MnSe2 (space group Pnma) by DFT (PBEsol) -> volume 18.7 Å³/atom; vs measured: MnSe2 (Pa-3): volume = 22.02 Å³/atom (diffraction)
BAl<sub>3</sub>P<sub>2</sub>As<sub>2</sub> (space group No. 25) by GFN1-xTB (tight binding) -> volume 19.1 Å³/atom
K<sub>2</sub>PbIF<sub>6</sub> (space group No. 225) by DFT-LDA -> density of states within about 0.2 eV of the Fermi level 0.844 states/eV per atom
zirconium tungsten oxide (ZrW<sub>3</sub>O<sub>8</sub>) (space group No. 1) by MS2 -> density of states within about 0.4 eV of the Fermi level 0.397 states/eV per atom
barium tin oxide (Ba<sub>5</sub>SnO<sub>6</sub>), nanosheet by HSE06@PBE (remark: doubtful) -> ionization energy 2.27 eV
Nb2V2CN3 (space group Cm), -3% uniaxial strain along [001] by DFT (PBE) -> computed band gap 0.00 eV
NaCoTi2O6 (space group P4mm) by PBE+U -> lattice constant a 5.458 Å, lattice constant c 4.552 Å
Pt-Al compound PtAl<sub>3</sub> (space group No. 166) by r2SCAN meta-GGA -> computed band gap 0.00 eV
Bi2RuFeO6 (space group R3), -3% biaxial strain in the (0001) plane by SevenNet-l3i5 (machine-learned potential) -> energy relative to the unstrained cell 13.89 meV/atom, mean in-plane stress, positive in tension -5.735 GPa
Ni3Al2 (space group P4/mmm), +1.5% biaxial strain in the (001) plane by PET-OMat-S (machine-learned potential) -> volume 11.9 Å³/atom
Sn3Ge (space group C2/m) by DFT (PBE) -> density of states within about 0.2 eV of the Fermi level 0.438 states/eV per atom
FeCu<sub>3</sub>Co<sub>4</sub>Mn<sub>4</sub>Ni<sub>4</sub> (space group No. 107), under 5 GPa by r2SCAN meta-GGA -> density of states within about 0.4 eV of the Fermi level 0.685 states/eV per atom, spin polarisation near the Fermi level -36.33 %, largest spin moment on one atom 3.295 μB